Calculated properties

crystal  space group  system  theory  remark  highest-frequency Γ mode without LO–TO splitting [cm⁻¹]  lab value
KHI2  I4/mcm  -1.5% biaxial strain in the (001) plane  PBEsol  without LO-TO splitting  916  -
PtS  P42/mmc, #131  -4.5% (100) biaxial strain, out-of-plane dimension fixed  GFN1-xTB (tight binding)  without LO-TO splitting  466  -
Ge3SiO8  Pmmm  -  r2SCAN  without LO-TO splitting  896  -
InGaAlAs3  Cm, #8  -  PET-OMAD-S (machine-learned potential)  without LO-TO splitting  340  -
3R-MoS2  R3m  +2% uniaxial strain along [1-100]  HSE06+D3  without LO-TO splitting  491  unstrained MoS2 (P63/mmc): highest zone-centre phonon 470 cm⁻¹ (300 K, infrared reflectivity)
B2Al4P3As3  P3m1  -  PBEsol  without LO-TO splitting  639  -
YZr2N3  I4/mmm, #139  biaxially strained by -0.5% in the (001) plane  SevenNet-0 (machine-learned potential)  without LO-TO splitting  458  -
MgBi2Te4  R-3m, #166  -  r2SCAN+D3(BJ)  without LO-TO splitting  216  -
L21 YPd2Sn  -  -  LDA  without LO-TO splitting  179  -
rock-salt CdO  -  -  PET-OMAD-S (machine-learned potential)  without LO-TO splitting  263  highest zone-centre phonon 262 cm⁻¹ (rocksalt, infrared measurements)
Mo5CuAl2  P-4m2, #115  -  SevenNet-0 (machine-learned potential)  without LO-TO splitting  316  -
Cd2Zn2STe3  P3m1, #156  -  AM05  without LO-TO splitting  289  -
Zr2BC  Amm2, #38  -  r2SCAN  without LO-TO splitting  551  -
HfTiZn  P4/nmm, #129  -  PBEsol  without LO-TO splitting  252  -
Ti3S3Se2Te  R3, #146  -  LDA  without LO-TO splitting  376  -
ordered Ge0.5Si0.5O2  Cmmm, #65  biaxially strained by -1% in the (001) plane  r2SCAN  without LO-TO splitting  927  -